DFT results

LiS (F-43m)
functional: LDA
remark: doubtful: it includes the strain energy of another functional's geometry
energy relative to the P63/mmc structure: 704.0 meV/atom

6H-SiC (P63mc), +0.75% shear strain between [1-100] and [11-20]
functional: HLE17
hole mass (harmonic mean over directions): 0.625 m_e
median energy of the optical transitions: 8.157 eV
observed: SiC (6H, P63mc): hole mass 1 m_e (p-type, Hall measurements)

C4O6 (P2_1/c)
functional: LDA
remark: doubtful: it includes the strain energy of another functional's geometry
formation energy: -0.9 eV per atom

Ti2CoAl (I4/mmm)
functional: EAM (force field)
remark: doubtful: it relaxed to a cell whose proportions differ from the given one's by over 8%
elastic constant C44: 58.72 GPa
Poisson's ratio (Hill average): 0.364
longitudinal speed of sound in a polycrystal: 5.738 km/s
transverse speed of sound in a polycrystal: 2.657 km/s
elastic Debye temperature: 355.4 K

CoNi2 (P-3m1)
functional: RPA@PBEsol
remark: doubtful: it includes the strain energy of another functional's geometry
formation energy: 0.0 eV per atom

Mg3HgZn4Se8 (P3m1)
functional: HSE06
density: 4.827 g/cm³
mean distance to the nearest neighbour: 2.506 Å
lattice constant a: 4.135 Å
lattice constant c: 27.11 Å
mean distance from the Se site to its 4 nearest neighbours: 2.536 Å

Nb4Co3Ni3Cu2 (Pm)
functional: r²SCAN
lattice constant a: 4.779 Å
lattice constant b: 7.674 Å
lattice constant c: 4.803 Å
density: 9.238 g/cm³
mean distance to the nearest neighbour: 2.477 Å
β of the conventional cell: 119.7 °

Mn6FeInO2 (Fm-3m), -1.2% biaxial strain in the (001) plane
functional: PBEsol
density of states within about 0.2 eV of the Fermi level: 0.724 states/eV per atom
spin polarisation near the Fermi level: -16.29 %
largest spin moment on one atom: 2.906 μB
energy relative to the unstrained cell: 2.162 meV/atom
mean in-plane stress, positive in tension: -2.108 GPa

Mo2Cr3Fe (R-3m), on the lattice of Nb2Cr3Fe
functional: PBEsol+DMFT
largest lasting moment of a d shell in the paramagnet: 0.716 μB
largest instantaneous moment of a d shell: 1.998 μB
mass enhancement of the quasiparticles: 1.414

Nb3Pt4 (I4/mmm)
functional: MACE-MPA-0 (machine-learned potential)
formation energy: -0.6 eV per atom

BaNiF6 (R-3m), +3% biaxial strain in the (0001) plane
functional: HSE06
calculated band gap: 4.0 eV

GeO2 (Pnma)
functional: PBEsol
volume: 10 Å³ per atom
observed: GeO2 (P42/mnm): volume 9.23 Å³/atom (diffraction)

Zn2Hg2Se3S (Pm)
functional: HSE06
volume: 25 Å³ per atom

Ta6W5Al (Immm)
functional: r²SCAN
density of states within about 0.4 eV of the Fermi level: 0.663 states/eV per atom
shear modulus (Hill average): 94.41 GPa
Young's modulus (Hill average): 250.4 GPa
Poisson's ratio (Hill average): 0.326
longitudinal speed of sound in a polycrystal: 4.678 km/s
transverse speed of sound in a polycrystal: 2.376 km/s

Zr2HfS2Se4 (P3m1)
functional: HSE06
calculated band gap: 1.0 eV

MgSc3Se (Cmmm)
functional: BEEF-vdW
density of states within about 0.2 eV of the Fermi level: 0.886 states/eV per atom